Computed values

With LDA, we obtain for TaTe₂ (tantalum ditelluride) in P6₃/mmc (lattice parameters set to VTe₂ values) a near-Fermi-level density of states (DOS, window half-width ≈ 0.2 eV) of 0.807 states/eV per atom.
With MACE-MPA-0+D3(BJ) (machine-learned potential), we obtain for cubic boron arsenide in F-43m a cell volume per atom of 13.6 Å³ per atom. In the lab, BAs (F-43m) shows a volume of 13.63 Å³/atom (diffraction).